Computed values

| formula | space group | method | energy of formation [eV per atom] | measured |
|---|---|---|---|---|
| skutterudite CoAs3 | Im-3 | BLYP | -0.15 | - |
| alpha-MoSi2 | - | HSE06+D3 | -0.71 | formation enthalpy -131 kJ/mol (298 K, thermochemical tables) |
| potassium gallium tin selenide KGaSnSe4 | I222, no. 23 | rev-vdW-DF2 | -0.68 | - |
| ferroelectric NaNO2 | - | rev-vdW-DF2 | -0.97 | formation enthalpy -359 kJ/mol (rhombic, 298 K) |
| YCd4O(BO3)3 | Cm | revTPSS | -2.02 | - |
| Ba(N3)2 | P21/m, no. 11 | revPBE+D3 | -0.19 | formation enthalpy -22.2 kJ/mol (298 K) |
| rhombohedral B4C | - | HSE06+D3 | -0.03 | formation enthalpy -71 kJ/mol, or -0.147 eV/atom (298 K) |
| Li2WO4-I | - | vdW-DF2 | -2.65 | formation enthalpy -1604 kJ/mol, or -2.375 eV/atom (trigonal) |
| δ-CsPbI3 | Pnma | optB88-vdW | -1.10 | formation enthalpy -538.9 kJ/mol, or -1.117 eV/atom (solution calorimetry in DMSO) |
| TlBiS2 | R-3m | DFT-PBE | -0.43 | - |
| GdPd3 | Pm-3m | B3LYP | -1.04 | formation enthalpy -319 kJ/mol (powder, direct synthesis calorimetry) |
| barium gallium selenide Ba2GaSe4 | P21/c, no. 14 | DFT-r2SCAN | -1.69 | - |
| tetragonal YPO4 | - | vdW-DF2 | -3.20 | - |
| C15 HfZn2 | Fd-3m, no. 227 | HSEsol | -0.25 | - |
| chalcopyrite LiInTe2 | I-42d | r2SCAN0 | -0.88 | - |
| brannerite-type MgV2O6 | C2/m | DFT-r2SCAN | -2.66 | formation enthalpy -2202 kJ/mol (298 K) |
| 2-MnP4 | - | DFT-HSE06 | -0.15 | - |
| Ca2Ge | Pnma | HSE06+D3 | -0.74 | - |
| rock salt EuSe | - | vdW-DF2 | -2.10 | formation enthalpy -392.5 kJ/mol |
| half-Heusler HfPdSn | F-43m, no. 216 | DFT-HSE06 | -0.85 | - |
| EuCdGeS4 | Ama2 | LAK | -1.16 | - |
| MnIrSn | F-43m | revPBE+D3 | -0.05 | - |
| cesium mercury sulfide Cs2Hg6S7 | P42nm, no. 102 | rev-vdW-DF2 | -0.45 | - |
| RhPb | P6/mmm | revPBE | -0.06 | formation enthalpy -33 kJ/mol, or -0.171 eV/atom (high-temperature direct synthesis calorimetry) |